Simulation summary

beta-tellurium(VI) oxide; GGA-PBEsol (remark: doubtful: two programs disagree under PBEsol); theoretical band gap 1.31 eV; vs experimental value: optical gap 3.1 eV (at an unstated temperature, by diffuse reflectance)